monoclinic TiMo3N4 (titanium molybdenum nitride) [P2/m] was studied in PET-MAD-S 1.6 (machine-learned potential), where its lowest Γ-point phonon frequency excluding acoustic modes (imaginary reported as negative) equals -216.4 cm⁻¹. tetragonal Cs2Sn2Cl3Br3 [P4mm] was studied in HSE06@PBE, where its calculated smallest valence-to-conduction band gap at the same k-point equals 1.106 eV. In experiments on CsSnCl1.5Br1.5 (alloy, Pm-3m), the band gap is 2.26 eV (diffuse reflectance). cubic Cs2AgInF6 (cesium silver indium fluoride) [Fm-3m] (same cell size and shape as Cs2NaInF6) was studied in DFT (PBEsol), where its lowest Γ-point phonon frequency excluding acoustic modes (imaginary reported as negative) equals 56.01 cm⁻¹, its mean electronic dielectric constant ε_∞ equals 2.810, its zero-frequency electronic refractive index (directional average) equals 1.676 and its optical anisotropy Δn (n_e − n_o) equals 0.000. Within GW (G0W0 from PBE), trigonal Mg3SSe2 [P3m1] (-1% uniaxial deformation along [11-20]) is found to have a calculated energy gap of 3.9 eV. BaSrHf2O6 [Fm-3m] (-0.5% biaxial strain in the (111) plane) was studied in DFT (PBE), where its elastic strain energy equals 0.755 meV atom⁻¹ and its ⟨σ_∥⟩ (tension positive) equals -1.513 GPa. Within DFT-LDA, Heusler Ni2MnSn [Fm-3m] (-0.8% biaxial strain in the (111) plane) is found to have a calculated energy gap of 0.0 eV. orthorhombic TiSiO4 [Cmmm] ((001) plane strained biaxially by -0.75%) was studied in rigid-ion Morse (force field), where its elastic strain energy equals 1.504 meV atom⁻¹ and its ⟨σ_∥⟩ (tension positive) equals -3.485 GPa. monoclinic WReS4 (tungsten rhenium sulfide) [Cm] was studied in DFT-LDA, where its mean density of states in a window of roughly ±0.2 eV centred on E_F equals 0.460 states/eV per atom.